CoAuSn4, (10-10) film, about 8 Å thick ({211} on the underlying cubic axes) / optB86b-vdW / work function: 4.5 eV
Sc3Y4(101) surface [I4/mmm], film thickness 10.2 Å / DFT (r2SCAN) / calculated band gap: 0.0 eV
wolframite-type GaTaO4 [P2/c], Fe substituting for Ga, 1 in 4 / hybrid DFT (HSE06) / calculated widest gap near the Fermi level: 3.946 eV / calculated gap between filled and empty levels: 3.946 eV / net spin moment of the cell: 5 μB / largest spin moment on one atom: 4.176 μB; vs measured: undoped GaTaO4 (P2/c): band gap = 4.61 eV (powder, diffuse reflectance)
Al6ScTi [P4/mmm], point defect Cd_Al (next to 8 Al, 2 Sc and 2 Ti), 1-in-24 replacement / r2SCAN-L / density of states within about 0.4 eV of the Fermi level: 0.394 states/eV per atom